Simulation summary

| Crystal | Space group | Method | V/N [Å3/atom] | measured |
|---|---|---|---|---|
| PbBaBr$_2$Cl$_2$ | Pc | r²SCAN | 30 | - |
| CuTi$_2$H$_2$ | I4/mmm | r²SCAN | 10 | - |
| Ti$_2$CaN$_3$ | Pmmn | r²SCAN | 12 | - |
| Ti$_2$O$_3$S | Cm | r²SCAN | 14 | - |
| Tc$_3$ReZr$_2$ | R$\bar{3}$m | r²SCAN | 17 | - |
| NiWO4 | P2/c | r2SCAN+rVV10 | 10 | volume 10.65 Å³/atom (diffraction) |
| CsHgSb | P63/mmc | r²SCAN | 41 | - |
| CuSbTe$_2$ | P6$_3$mc | HSE | 28 | - |
| AuCaLiK$_2$ | P2$_1$/m | r²SCAN | 42 | - |
| CoAs | P63/mmc | r2SCAN+rVV10 | 13 | CoAs (Cmcm): volume 13.43 Å³/atom (diffraction) |
| NaCaIrH6 | F-43m | r²SCAN | 10 | - |
| Ni$_3$GdB$_2$ | P6/mmm | r²SCAN | 11 | - |
| Li4CoH4 | I4/m | r2SCAN+rVV10 | 8 | - |
| Ga$_2$Rh$_3$Y | P6/mmm | r2SCAN+rVV10 | 17 | - |
| Au$_2$BaS$_2$ | I4$_1$/amd | r²SCAN | 27 | volume 26.10 Å³/atom (293 K, diffraction) |
| Sr$_2$Ba$_3$Ge$_3$ | Fmm2 | r²SCAN | 36 | - |